When AuHg2GaTe4 (space group I-4) is calculated with r²SCAN, the lowest optical phonon at the zone centre (negative if imaginary) is 18.62 cm⁻¹.

When TaSTe (space group F-43m) is calculated with PBEsol, the calculated band gap is 0.0 eV.

When rhombohedral Co₃CuAl₃ (space group R3m) (-1.5% uniaxial strain parallel to [0001]) is calculated with r²SCAN (remark: doubtful), the energy relative to the unstrained cell is 2.445 meV/atom and the uniaxial stress, positive in tension is -4.203 GPa.

We ran vdW-DF on cubic NbRuFeIn (space group F4̄3m) (+3% (001) biaxial strain) and found that its density of states within about 0.2 eV of the Fermi level is 0.350 states/eV per atom, its mean Fermi velocity is 1.750 10⁵ m/s, its energy relative to the unstrained cell is 25.45 meV/atom and its mean in-plane stress, positive in tension is 8.171 GPa.

When hexagonal Ti₄AlC₂O (space group P6̄m2) is calculated with r2SCAN+rVV10, the volume is 12 Å³ per atom.

When PtAu5 (space group P2/m) is calculated with MACE-MPA-0 (machine-learned potential), the formation energy is 0.0 eV per atom.

When tetragonal Co₂PtAl₃ (space group P4/mmm) is calculated with mBEEF, the volume is 12 Å³ per atom.

We ran TM on Au2Zn2F7 (space group C2/m) (remark: doubtful: the average over energy may be far from the value at the Fermi level itself, and can even change the other way) and found that its density of states within about 0.4 eV of the Fermi level is 0.256 states/eV per atom.

When tetragonal ordered Cd₀.₄Zn₀.₆Se (space group I4̄m2) (+2.4% (001) biaxial strain) is calculated with HSE06, the calculated band gap is 1.8 eV.

When tetragonal Sc₂YAlN₄ (space group P4mm) is calculated with PBEsol (remark: without LO-TO splitting), the highest zone-center phonon is 744 cm⁻¹.

When rhombohedral Ag₃AuSe₂ (space group R32) is calculated with r²SCAN, the formation energy is -0.1 eV per atom. In experiments on Ag3AuSe2 (I4132), the formation enthalpy is -77.17 kJ/mol (powder, 298.15 K, EMF of solid-state galvanic cells).

We ran PBEsol on tetragonal SrCuTeF (space group P4/nmm) and found that its formation energy is -1.9 eV per atom.

When 1T-titanium(IV) selenide (at 0.5 GPa) is calculated with r2SCAN+D3(BJ) (remark: doubtful), the Poisson's ratio (Hill average) is 0.223.

When L12 HfPt₃ (space group Pm3̄m) is calculated with rev-vdW-DF2, the Poisson's ratio (Hill average) is 0.293, the longitudinal speed of sound in a polycrystal is 4.537 km/s, the transverse speed of sound in a polycrystal is 2.456 km/s and the elastic Debye temperature is 323.0 K.

We ran HLE17 on ilmenite-type zinc tin trioxide (space group R3̄) and found that its calculated band gap is 2.3 eV. As measured, ZnSnO3 (R-3) has a band gap of 3.7 eV (powder, optical absorption).

When hexagonal Sc₄GaC₂Sb (space group P6̄m2) is calculated with r²SCAN, the bulk modulus is 101 GPa.

When orthorhombic In₃GaAl₂P₆ (space group C222) is calculated with SevenNet-l3i5 (machine-learned potential), the elastic Debye temperature is 362.1 K.

We ran PET-OMat-S (machine-learned potential) on MnFe3PtNi3 (space group P-4m2) (remark: without LO-TO splitting) and found that its highest zone-center phonon is 275 cm⁻¹.

We ran PBEsol on orthorhombic GeSiC (space group Ima2) (at 6 GPa) and found that its density of states within about 0.2 eV of the Fermi level is 0.365 states/eV per atom.

We ran r²SCAN on orthorhombic Pb₂ZrSnO₆ (space group Pmm2) (ε_biax = +2% in the (001) plane, all other strains zero) and found that its energy relative to the unstrained cell is 12.12 meV/atom and its mean in-plane stress, positive in tension is 6.519 GPa.

When orthorhombic Cu₂BiSbS₂F₄ (space group Amm2) is calculated with r²SCAN, the calculated smallest direct gap is 2.231 eV.

We ran PET-OMat-S (machine-learned potential) on orthorhombic NiAuZn₁₀ (space group Imm2) and found that its lowest optical phonon at the zone centre (negative if imaginary) is 59.03 cm⁻¹.

We ran r²SCAN on orthorhombic MoIrCo₅Al (space group Amm2) (-0.5% (100) biaxial strain) (remark: doubtful: the average over energy may be far from the value at the Fermi level itself, and can even change the other way) and found that its density of states within about 0.2 eV of the Fermi level is 1.091 states/eV per atom.

We ran TASK on orthorhombic LiUFe₄As₄ (space group Cmmm) (remark: doubtful) and found that its magnetic moment is 0.7 μB per atom.

We ran PBEsol on MgTe (space group F-43m) and found that its volume is 33 Å³ per atom. When MgTe (P63mc) is measured, the volume is 33.00 Å³/atom (diffraction).

We ran HSE06 on rhombohedral In₄Al₃P₅As₂ (space group R3m) (at 2 GPa) and found that its change in volume is -2.529 %.

We ran PBEsol on MgLa3O (space group Pmmm) and found that its lowest optical phonon at the zone centre (negative if imaginary) is 70.42 cm⁻¹.

When orthorhombic Sr₄Hf₄O₁₁ (space group Amm2) (at the lattice parameters of Sr₄Ti₄O₁₁) is calculated with r²SCAN, the mean distance to the nearest neighbour is 2.090 Å and the mean distance from the Hf site to its first shell of neighbours is 1.999 Å.

When rhombohedral WPt₃ (space group R3̄m) is calculated with EAM (force field), the bulk modulus is 219 GPa.

When orthorhombic Ru₃Co₃Ni₂ (space group Immm) (at the lattice parameters of Fe₃Co₃Ni₂) is calculated with PBEsol, the mean distance to the nearest neighbour is 2.391 Å and the mean distance from the Ru site to its first shell of neighbours is 2.546 Å.

We ran HSE06 on W2VTe4Se2 (space group P3m1) (remark: doubtful: it includes the strain energy of another functional's geometry) and found that its formation energy is -0.4 eV per atom.

When HgZn3Te4 (space group I-42m) is calculated with vdW-DF3-opt1, the formation energy is -0.3 eV per atom.